{"formula": "orthorhombic Bi4O4Se3", "sg": "Amm2, orthorhombic", "xc": "HSE06 with spin-orbit coupling", "single-axis share of the spin texture at the conduction band minimum in HSE06 [%]": 100, "spin splitting at the bottom of the conduction band with the HSE06 hybrid functional [meV]": 260, "HSE06 band-gap energy (SOC included) [eV]": 0.79, "proportion of spin along one axis at the top of the valence band (HSE06 functional) [%]": 99, "valence-band-edge spin splitting calculated with HSE06 [meV]": 0.000, "VBM k-linear spin-splitting strength (HSE06+SOC) [eV Å]": 0.09}
{"formula": "orthorhombic GaYBa2Te5", "sg": "Cmc21, orthorhombic", "experiment": "band gap = 1.08 eV (powder, diffuse reflectance)", "xc": "HSE06 with spin-orbit coupling", "single-axis share of the spin texture at the conduction band minimum in HSE06 [%]": 93, "spin splitting at the bottom of the conduction band with the HSE06 hybrid functional [meV]": 15, "HSE06 band-gap energy (SOC included) [eV]": 0.82, "proportion of spin along one axis at the top of the valence band (HSE06 functional) [%]": 51, "valence-band-edge spin splitting calculated with HSE06 [meV]": 2, "VBM k-linear spin-splitting strength (HSE06+SOC) [eV Å]": 0.1421}